Simulation summary

formula, space group, system, functional, remark, vacuum work function [eV], expt.
molybdenum disulphide, -, "substitutional arsenic on the sulfur site (As_S) in a sheet, 1 in 24", DFT (PBEsol), -, 5.95, -
ordered Zr0.5Ti0.5Se2, -, "substitutional chlorine on the selenium site (Cl_Se) (next to 2 Ti and 1 Zr) in a sheet, 1 in 24", r2SCAN meta-GGA, -, 5.28, -
cubic AlCoCu(110) slab, F-43m, 9.7 Å film, DFT-LDA, doubtful, 4.84, -
Pb, -, "(0001) film, about 12 Å thick, with Sn for the outermost Pb", DFT (PBE), -, 4.07, -
WC-type tungsten mononitride(11-20) slab, -, 14.4 Å film, DFT (PBE), -, 4.49, WN (phase not stated): work function = 5 eV (capacitor top electrode material)
hcp Cu, P63/mmc, "(0001) surface, 8.4 Å film", PW91, -, 4.49, "Cu (phase not stated): work function = 4.42 eV (W0 in W = W0 + alpha T, extrapolated to 0 K, thermionic emission)"
B2 CuSc(110) slab, Pm-3m, 4.6 Å film, optB86b-vdW, -, 3.66, -
CoPtGeSi, P21, "(001) surface, 11.0 Å film", DFT (PBE), -, 5.25, -
monoclinic ordered CoGe0.5Si0.5(100) slab, P21, 4.5 Å film, PW91, -, 4.43, -
ThCr2Si2-type BaRh2As2, I4/mmm, "(101) surface, 11.5 Å film", r²SCAN+rVV10, -, 4.12, -
rhombohedral C3NTi4(11-20) slab, R-3m, 4.6 Å film, DFT (PBE), -, 3.92, -
tetragonal calcium copper oxychloride(100) slab, I4/mmm, 5.7 Å film, DFT (PBE), -, 4.58, -
rhombohedral Ga2Li3(0001) slab, R-3m, 13.8 Å film, r2SCAN meta-GGA, -, 4.43, -
trigonal CrPtTe2(10-10) slab, P-3m1, 10.9 Å film, DFT (PBEsol), -, 4.67, -
rhombohedral InSbTe3, R3m, "2D form, 2 layers", DFT-LDA, doubtful, 5.31, -
SrSnP, P4/nmm, "(100) surface, 6.5 Å film", DFT (PBEsol), -, 3.32, -
rhombohedral CdCuSe2(11-20) slab, R3m, 6.0 Å film, DFT (PBEsol), -, 5.50, -
titanium disilicide, -, "film, in (001) orientation,, about 7 Å thick, with W for the outermost Si", DFT (PBE), -, 4.89, -
alpha-tantalum hemicarbide(10-10) slab, P-3m1, 16.1 Å film, DFT (PBE), -, 3.71, -
monoclinic CoGeIrSi(001) slab, P21, 9.5 Å film, DFT (PBE), -, 4.91, -
Pt2Mo-type VNi2, Immm, "(001) surface, 7.5 Å film", r2SCAN meta-GGA, -, 4.95, -
fcc lithium metal(110) slab, -, 10.7 Å film, DFT (PBEsol), -, 2.97, "Li (Im-3m): work function = 2.93 eV (polycrystal, field emission)"
NiAg3, Pm-3m, "(111) surface, 11.3 Å film", DFT (PBE), -, 4.65, -
α-gallium(010) slab, -, 15.3 Å film, PW91, -, 4.63, Ga (Cmce): work function = 4.2 eV
VNbC2, P-6m2, "(11-20) surface, 7.3 Å film", DFT (PBEsol), -, 3.67, -
Li2AgAl, F-43m, "(110) surface, 8.8 Å film", DFT (PBEsol), -, 3.96, -
orthorhombic AgCu3Pt2(010) slab, Amm2, 3.7 Å film, r2SCAN meta-GGA, -, 4.62, -
rock-salt cadmium oxide(110) slab, -, 6.7 Å film, PBE+D3, -, 4.92, -
YVRu2, P4/mmm, "(110) surface, 6.5 Å film", DFT (PBE), -, 3.69, -
niobium diselenide, -, "substitutional arsenic on the selenium site (As_Se) in a sheet, under -0.75% of biaxial strain in its plane, 7.14% As", DFT-LDA, -, 5.69, -
monoclinic CoNiSi4(100) slab, C2/m, 18.5 Å film, r2SCAN meta-GGA, -, 5.06, -
GeHfV, -, "film, in (001) orientation,, about 7 Å thick (on the ordered crystal's own axes), with Pb for the outermost Ge", DFT (PBE), -, 3.65, -